InO$_4$Ta in Pbcn by r2SCAN meta-GGA -> ρ 8.35 g cm⁻³, energy above the convex hull of competing phases 100 meV per atom, energy of cohesion 6.15 eV atom⁻¹
Ga3 Pd1 Sm2 in Cm by r2SCAN meta-GGA -> ρ 8.23 g cm⁻³, energy above the convex hull of competing phases 31 meV per atom, total density of states (TDOS) at E$_F$ 0.46 per eV per atom
Ge$_2$LaNb$_2$ in I4/mmm by r2SCAN meta-GGA -> ρ 7.47 g cm⁻³, energy above the convex hull of competing phases 23 meV per atom, energy of cohesion 5.59 eV atom⁻¹, total density of states (TDOS) at E$_F$ 0.32 per eV per atom
NiVTe2 in P-3m1 by r2SCAN+rVV10 -> ρ 7.24 g cm⁻³, energy above the convex hull of competing phases 106 meV per atom, energy of cohesion 4.00 eV atom⁻¹, total density of states (TDOS) at E$_F$ 0.29 per eV per atom
CrSe$_3$Si in R-3 by r2SCAN+rVV10 -> ρ 4.77 g cm⁻³, energy above the convex hull of competing phases -26 meV per atom, energy of cohesion 4.00 eV atom⁻¹
As$_3$Cd$_4$Cs in P4/mmm by r2SCAN meta-GGA -> ρ 5.97 g cm⁻³, energy above the convex hull of competing phases -14 meV per atom, energy of cohesion 2.06 eV atom⁻¹
Na$_{15}$Sn$_4$ in I-43d by r2SCAN meta-GGA -> ρ 2.44 g cm⁻³, energy above the convex hull of competing phases -27 meV per atom, energy of cohesion 1.75 eV atom⁻¹, total density of states (TDOS) at E$_F$ 0.57 per eV per atom
AgBa$_6$Pd$_2$ in P-31m by r2SCAN meta-GGA -> ρ 4.48 g cm⁻³, energy above the convex hull of competing phases 18 meV per atom, energy of cohesion 2.93 eV atom⁻¹, total density of states (TDOS) at E$_F$ 0.57 per eV per atom
orthorhombic CaHfO$_3$ in Pnma by r2SCAN meta-GGA -> ρ 6.98 g cm⁻³, energy above the convex hull of competing phases -38 meV per atom, energy of cohesion 7.05 eV atom⁻¹
In2BiTe in P-3m1 by r2SCAN meta-GGA -> ρ 6.14 g cm⁻³, energy above the convex hull of competing phases 55 meV per atom, energy of cohesion 2.57 eV atom⁻¹, total density of states (TDOS) at E$_F$ 0.02 per eV per atom
CO$_2$Sc$_3$ in Immm by r2SCAN+rVV10 -> ρ 4.31 g cm⁻³, energy above the convex hull of competing phases -46 meV per atom, energy of cohesion 6.96 eV atom⁻¹, total density of states (TDOS) at E$_F$ 0.22 per eV per atom
Nd1 Ni2 Sb2 in I4/mmm by r2SCAN meta-GGA -> ρ 8.37 g cm⁻³, energy above the convex hull of competing phases 44 meV per atom, total density of states (TDOS) at E$_F$ 0.35 per eV per atom
wurtzite ClLi by r2SCAN+rVV10 -> ρ 1.75 g cm⁻³, energy above the convex hull of competing phases 23 meV per atom, energy of cohesion 3.56 eV atom⁻¹; vs observed: ClLi (Fm-3m): cohesive energy 3.59 eV per atom (with the zero-point energy taken out); ClLi (rock salt, Fm-3m): density 2.068 g/cm³ (295 K, X-ray density)
Ba$_6$GeO$_2$ in C2/m by r2SCAN+rVV10 -> ρ 4.52 g cm⁻³, energy above the convex hull of competing phases 73 meV per atom, energy of cohesion 3.99 eV atom⁻¹, total density of states (TDOS) at E$_F$ 0.23 per eV per atom
CuGe$_{24}$Sc$_4$V$_{23}$ in C2 by r2SCAN meta-GGA -> ρ 6.70 g cm⁻³, energy above the convex hull of competing phases 18 meV per atom, energy of cohesion 4.68 eV atom⁻¹, total density of states (TDOS) at E$_F$ 0.33 per eV per atom
Ca$_2$Ga$_3$ in Cmcm by r2SCAN meta-GGA -> ρ 3.75 g cm⁻³, energy above the convex hull of competing phases 183 meV per atom, energy of cohesion 2.93 eV atom⁻¹, total density of states (TDOS) at E$_F$ 0.42 per eV per atom
CuGeSe$_7$Tb$_3$ in P6$_3$ by HSE06 hybrid DFT -> ρ 6.90 g cm⁻³, energy above the convex hull of competing phases -4 meV per atom; vs observed: density 6.985 g/cm³ (hexagonal, calculated from X-ray cell)
LiAlSe2 in Pna2_1, #33 by r2SCAN+rVV10 -> ρ 3.47 g cm⁻³, energy above the convex hull of competing phases -93 meV per atom, energy of cohesion 3.94 eV atom⁻¹
GeSr$_2$ in Pnma by vdW-DF-cx -> ρ 4.23 g cm⁻³, energy above the convex hull of competing phases -49 meV per atom
Cu$_3$InTe$_4$ in I-42m by r2SCAN meta-GGA -> ρ 6.17 g cm⁻³, energy above the convex hull of competing phases 9 meV per atom, energy of cohesion 3.11 eV atom⁻¹, total density of states (TDOS) at E$_F$ 0.61 per eV per atom
AlCuP$_2$S$_6$ in R3 by r2SCAN meta-GGA -> ρ 2.76 g cm⁻³, energy above the convex hull of competing phases 5 meV per atom, energy of cohesion 3.73 eV atom⁻¹
AuBa$_2$Bi in Fm-3m by r2SCAN meta-GGA -> ρ 7.76 g cm⁻³, energy above the convex hull of competing phases 25 meV per atom, energy of cohesion 3.47 eV atom⁻¹
KPb15Se16 in Im-3m by r2SCAN+rVV10 -> ρ 7.92 g cm⁻³, energy above the convex hull of competing phases 9 meV per atom, energy of cohesion 3.52 eV atom⁻¹, total density of states (TDOS) at E$_F$ 0.31 per eV per atom
As$_4$BeCdSn$_2$ in I-4 by r2SCAN meta-GGA -> ρ 5.44 g cm⁻³, energy above the convex hull of competing phases 23 meV per atom, energy of cohesion 3.06 eV atom⁻¹